[MACE-MPA-0 (machine-learned potential)] ordered Zr0.25Ti0.75O2 in No. 21, uniaxial [001] strain of +1%: mean atomic volume = 13 Å3/atom
[PBEsol] AuSn in No. 62: mean atomic volume = 21 Å3/atom [expt.: AuSn (P63/mmc): volume = 22.35 Å³/atom (diffraction)]
[BLYP] SrBi2 in No. 63: frequency of the lowest Γ-point optical mode (negative values denote imaginary frequencies) = -45.40 cm^-1
[r2SCAN] CaAgAs in No. 194, uniaxial [11-20] strain of +1%: mean atomic volume = 22 Å3/atom [expt.: unstrained CaAgAs (P-62m): volume = 21.32 Å³/atom (diffraction)]
[PBE+D3(BJ)] SiO2 in P6222 (remark: without LO-TO splitting): maximum zone-center phonon frequency (no LO-TO splitting) = 1156 cm^-1 [expt.: SiO2 (rutile (stishovite), P42/mnm): highest zone-centre phonon = 967 cm⁻¹ (Raman scattering)]
[r2SCAN] Na2La2Si3O10 in No. 139, (001) biaxial strain, ε = -1.6%: harmonic mean of the directional hole effective masses = 1.249 m₀, ΔE vs. the undeformed cell = 6.793 meV per atom, avg. in-plane stress (+ = tension) = -6.545 GPa
[PW91] Ni2In-type Cu2In: density of states within about 0.2 eV of the Fermi energy = 0.200 states/eV per atom
[PET-OMAD-S (machine-learned potential)] WMoO6 in P4/mmm: Hill shear modulus = 119.4 GPa, Hill Young's modulus E_H = 304.1 GPa, c11 = 377.6 GPa, c12 = 250.0 GPa, c13 = 43.51 GPa, c33 = 586.5 GPa
[SevenNet-l3i5 (machine-learned potential)] Ba3CaSi8 in Cmmm: mean atomic volume = 25 Å3/atom
[PBE] ordered Zr0.5Ti0.5Se2 in No. 59: mean atomic volume = 29 Å3/atom [expt.: Zr0.5Ti0.5Se2 (P2/m): volume = 23.13 Å³/atom (diffraction)]
[PBE] Sn2GeSi4 in No. 160, (0001) biaxial strain, ε = -0.5%: mean atomic volume = 25 Å3/atom
[PBEsol0] wurtzite AlN: calculated E_g (direct) = 6.340 eV [expt.: band gap = 6.0 eV (hexagonal)]
[PET-OMAD-S (machine-learned potential)] Sr3HfTiO7 in I4mm, +1.2% uniaxial strain along [100]: ΔE vs. the undeformed cell = 1.532 meV per atom, uniaxial stress (tension positive) = 2.959 GPa
[PBEsol] Mg3ZnSi4As8 in P1: electron effective mass m* = 0.15 m₀
[PBE+D3(BJ)] ordered HfS1.25Te0.75 in No. 6: density of states within about 0.4 eV of the Fermi energy = 0.151 states/eV per atom
[r2SCAN] ordered Hf0.25Zr0.25Ti0.5W2 in No. 156: mean atomic volume = 18 Å3/atom